Formula  Space group  System  Theory  Remark  Result  measured
rhombohedral NaLaTl2I6  R3  Cd dopant on a Na site, substituted fraction x = 1/4  HSE06  doubtful: a missing or small moment may come from starting with too little spin, or none  calculated widest gap near the Fermi level 2.277 eV; calculated gap between filled and empty levels 0.000 eV  -
trigonal TlNiGaF6  P312  neutral Ni self-interstitial, periodic cell with 27 atoms  BEEF-vdW  doubtful  calculated widest gap near the Fermi level 1.110 eV  -
orthorhombic Fr2CdTe2  Ibam  Cu dopant on a Cd site, substituted fraction x = 1/6  r2SCAN50  doubtful  calculated widest gap near the Fermi level 4.058 eV  -
γ-indium(II) selenide  R3m  -  r2SCAN+D3(BJ)  -  calculated widest gap near the Fermi level 0.868 eV; calculated gap between filled and empty levels 0.868 eV  band gap = 1.29 eV (γ)
K4Ta3BiO12  Im-3m  -  HSE06  -  calculated widest gap near the Fermi level 2.296 eV; calculated gap between filled and empty levels 2.296 eV  -
rhombohedral potassium iodate  R3c  -  evGW@r2SCAN  -  calculated widest gap near the Fermi level 5.524 eV; calculated gap between filled and empty levels 5.524 eV  KIO3 (P1): optical gap = 4.02 eV (single crystal, 298 K, optical absorption edge)
BaTlAs  P3m1  Pt substituting for Tl, 1 in 9  HSE06  -  calculated widest gap near the Fermi level 0.943 eV; calculated gap between filled and empty levels 0.000 eV  -
K3Ag3Sb2  R-3m  -  rMS-RPBEl  -  calculated widest gap near the Fermi level 1.298 eV; calculated gap between filled and empty levels 1.298 eV  -
Rb2TeCl6  I4/m  In substituting for Te, 1 in 4  DD-RSH-CAM  doubtful: the k-mesh, or the interpolation on it, may be too coarse  calculated widest gap near the Fermi level 3.113 eV  undoped Rb2TeCl6 (Fm-3m): optical gap = 2.38 eV (300 K, diffuse reflectance)
monoclinic Zn7S4Se3  Cm  neutral S self-interstitial, periodic cell with 28 atoms  DD-RSH-CAM  -  calculated widest gap near the Fermi level 3.020 eV; calculated gap between filled and empty levels 3.020 eV  -
tetragonal Rb2MgZnF6  P4/mmm  neutral Mg self-interstitial, periodic cell with 30 atoms  SOGGA  -  calculated widest gap near the Fermi level 3.579 eV; calculated gap between filled and empty levels 3.579 eV  -
monoclinic Tl3BS3  P2_1/m  -  CAM-B3LYP  -  calculated widest gap near the Fermi level 3.894 eV; calculated gap between filled and empty levels 3.894 eV  -